First-principles data

triclinic ordered InP<sub>0.5</sub>Sb<sub>0.5</sub> [P1, triclinic], S-on-Sb substitution (site 2 of 2), 1 out of 9 | HSE06 (remark: doubtful) | energy of substitution 0.13 eV
orthorhombic AuCu<sub>2</sub>Zn [Pmm2, orthorhombic] | r2SCAN+SOC | N(E) within ~0.4 eV of E<sub>F</sub> 0.281 states/eV per atom
SrPtIn, (001) thin film, about 14 Å thick, orientation given in the ordered crystal's axes, with nickel in place of the outermost platinum | r²SCAN | N(E) within ~0.2 eV of E<sub>F</sub> 0.510 states/eV per atom
C54 TiGe<sub>2</sub>, (0 0 1) surface plane, 10.9 Å thin film | MACE-MPA-0 (machine-learned potential) | surface energy σ 1.42 J m-2
tetragonal Ca<sub>5</sub>Zn<sub>4</sub>Ge [P4/mmm, tetragonal] | LDA | N(E) within ~0.2 eV of E<sub>F</sub> 0.670 states/eV per atom
monoclinic Zr<sub>3</sub>Ir<sub>2</sub>NiZn<sub>2</sub>Ga [Cm, monoclinic], neutral Ni-on-Zn antisite defect, 27 atoms/cell | r²SCAN | N(E) within ~0.4 eV of E<sub>F</sub> 0.654 states/eV per atom
Sn2Ge5Si [Cm], neutral Si-on-Sn antisite (next to 1 Ge, 2 Si and 1 Sn), 32-atom cell, from the pure elements | r²SCAN | defect formation enthalpy ΔH<sub>f</sub> -0.14 eV
Sc4AuCu2Ga [R-3m], Zn substituting for Au, 1 in 4 | r²SCAN | unit-cell edge length a 4.667 Å | c-axis length 22.88 Å | mean distance between the dopant and its 8 nearest neighbours 2.846 Å | lattice volume change on a per-atom basis -0.331 %
tetragonal YPt<sub>2</sub>Cu [P4/mmm, tetragonal], Fe-on-Pt substitution, 1 out of 16 | PBEsol | energy of substitution 2.31 eV
rhombohedral K<sub>2</sub>BaSnI<sub>6</sub> [R3, rhombohedral], Ca-on-K substitution (site 1 of 2), 1 out of 6 | SCAN0 | calculated occupied-unoccupied gap 2.687 eV | total spin magnetic moment of the cell 1 Bohr magnetons | largest atomic spin magnetic moment 0.379 Bohr magnetons
monoclinic Ni<sub>2</sub>V<sub>2</sub>O<sub>7</sub> [C2/m, monoclinic], Cl-on-O substitution (2-fold site), 1 out of 21 | r²SCAN | unit-cell edge length a 6.491 Å | b-axis lattice constant 8.470 Å | c-axis length 4.949 Å | lattice volume change on a per-atom basis 2.987 %
orthorhombic Co<sub>2</sub>Pt<sub>2</sub>Cu [Imm2, orthorhombic] | SevenNet-0 (machine-learned potential) | bulk modulus K 168 GPa
Nb3Mo4 [R-3], W substituting for Nb, 1 in 12 | r²SCAN | energy of substitution 0.11 eV
tetragonal Ba<sub>2</sub>SrMnS<sub>4</sub>O<sub>2</sub> [I4/mmm, tetragonal] | r²SCAN | net magnetization 0.12 μ_B/atom
tetragonal LaTa<sub>2</sub>Fe<sub>3</sub> [P4/mmm, tetragonal] | HISS | N(E) within ~0.2 eV of E<sub>F</sub> 0.428 states/eV per atom
Ba2Rh [P-3m1], (11-20) surface, 6.6 Å film | r²SCAN | surface energy σ 0.39 J m-2
orthorhombic ZrSSe [Pmn2<sub>1</sub>, orthorhombic], ultrathin sheet, 2 ML | rVV10 | cleaving energy 0.37 J m-2
tetragonal YHf<sub>4</sub>Ru<sub>5</sub> [P4/mmm, tetragonal], (1 1 0) surface plane, 9.1 Å thin film | N12 | WF 3.88 eV
cubic Cu<sub>3</sub>N, Ca-on-Cu substitution, 1 out of 24 | r²SCAN | unit-cell edge length a 3.788 Å | mean distance between the dopant and its 2 nearest neighbours 2.335 Å | lattice volume change on a per-atom basis -0.170 %
tetragonal PtNiSn<sub>2</sub> [P4mm, tetragonal] | vdW-DF2 | mean atomic volume 21.8 Å³ per atom
trigonal Nb<sub>3</sub>W<sub>2</sub>Mo<sub>4</sub> [P-3m1, trigonal], vanadium-on-Mo substitution (next to 4 Nb and 4 W), 1 out of 16 | r2SCAN+SOC (remark: doubtful: it includes the strain energy of another functional's geometry) | energy of substitution 0.11 eV
hexagonal MgIn<sub>2</sub>P<sub>2</sub> [P6<sub>3</sub>/mmc, hexagonal], (10-10) surface plane, 13.6 Å thin film | HSE06 (remark: doubtful: it includes the strain energy of another functional's geometry) | surface energy σ 1.21 J m-2
hexagonal La<sub>3</sub>Pt<sub>2</sub>In<sub>3</sub> [P-62m, hexagonal], (10-10) surface plane, 13.5 Å thin film | PBEsol | calculated band-gap energy 0.00 eV
tetragonal YAsTe [P4/nmm, tetragonal], neutral Y-on-Te antisite defect, pure-element reservoirs, 48-atom supercell | PET-OMat-S (machine-learned potential) (remark: doubtful: the cells may differ in a second way, such as a distortion that only some of them made, so their differences needn't come from the stated change) | defect formation enthalpy ΔH<sub>f</sub> 1.43 eV
tetragonal Hf<sub>2</sub>TiGa<sub>2</sub> [P4/mbm, tetragonal] | PBEsol | bulk modulus K 131 GPa
trigonal ordered Cs<sub>0.5</sub>Na<sub>2.5</sub>As [P3m1, trigonal] | HSE06 | calculated band-gap energy 0.39 eV
trigonal BeZn<sub>2</sub>Te<sub>3</sub> [P3m1, trigonal] | r²SCAN | Hill shear modulus 28.87 GPa | polycrystalline Young's modulus (Hill) 73.20 GPa | Poisson's ratio (Voigt–Reuss–Hill average) 0.268 | longitudinal sound velocity v<sub>l</sub> (polycrystalline) 4.091 km s⁻¹ | transverse sound velocity v<sub>t</sub> of the polycrystalline aggregate 2.304 km s⁻¹ | Debye characteristic temperature from elastic data 255.7 K
rhombohedral NaAcPo<sub>2</sub> [R-3m, rhombohedral] | PET-MAD-S 1.6 (machine-learned potential) | lowest optical phonon frequency at Γ (imaginary shown as negative) 62.01 1/cm
monoclinic ordered Hg<sub>0.375</sub>Zn<sub>0.625</sub>S [Pm, monoclinic], neutral Hg-on-Zn antisite defect (site 2 of 5), pure-element reservoirs, 32-atom supercell | r²SCAN | defect formation enthalpy ΔH<sub>f</sub> 1.50 eV
rhombohedral Mg<sub>3</sub>Rh<sub>3</sub>Bi [R-3m, rhombohedral], Ge-on-Bi substitution, 1 out of 4 | r²SCAN | N(E) within ~0.4 eV of E<sub>F</sub> 0.354 states/eV per atom
tetragonal EuRu<sub>2</sub>P<sub>2</sub> [I4/mmm, tetragonal] | PBEsol | unit-cell edge length a 4.024 Å | c-axis length 9.900 Å [experimental value: a = 4.029, c = 10.772 Å (X-ray diffraction)]
brookite (TiO<sub>2</sub>), (0 1 0) surface plane, 9.2 Å thin film | SevenNet-l3i5 (machine-learned potential) | surface energy σ 0.78 J m-2 [experimental value: TiO2 (brookite, Pbca): mean surface energy 1 J/m² (calorimetry)]